When BaHfP2O8 [P-3m1] is calculated with LDA+U, the calculated minimum direct band gap is 4.418 eV. We ran rVV10 on Zr₃S₂Se₂Te₂ [P3m1, trigonal] and found that its V/N is 26.8 Å³ per atom. We ran DD-r2SCANH on Ruddlesden-Popper distrontium titanate (strained +1.2% in shear between [110] and [001]) and found that its calculated minimum direct band gap is 4.465 eV. Measurements on MgSiO3 (phase not stated) find a formation enthalpy of -370.2 kcal/mol (298 K). When magnesium metasilicate post-perovskite is calculated with HSE, the E_form is -2.68 eV atom⁻¹. When Li₂PbF₆ (lithium hexafluoroplumbate(IV)) [P3̄1m, trigonal] is calculated with optB86b-vdW, the V/N is 11.6 Å³ per atom. When TaNb2Au6 [R-3m] (at 8 GPa) is calculated with r²SCAN, the relative volume change is -3.567 %. When KSnSb (P63mc) is measured, the volume is 35.89 Å³/atom (diffraction). We ran TM on KSnSb [P3m1] and found that its V/N is 35.5 Å³ per atom. When InVO4 [I41/a] is calculated with LDA, the lowest optical phonon frequency at Γ (imaginary shown as negative) is 134.5 cm⁻¹. We ran r2SCAN+rVV10 on Pd₆CuNiZn₄ [I4/mmm, tetragonal] and found that its calculated electronic band gap is 0.00 eV. We ran GGA-PBEsol on Sr4Ta2O9 [P63/m] and found that its E_form is -3.08 eV atom⁻¹. We ran r2SCAN+D3(BJ) on H₂Mg₂O₃ [P3̄m1, trigonal] (remark: without LO-TO splitting) and found that its maximum zone-center phonon frequency (no LO-TO splitting) is 3888 cm⁻¹. We ran sX-LDA on Si₂Te₃ (silicon sesquitelluride) [P3̄1m, trigonal] and found that its density of electronic states g(E) within roughly 0.4 eV on either side of the Fermi level is 0.288 states/eV per atom.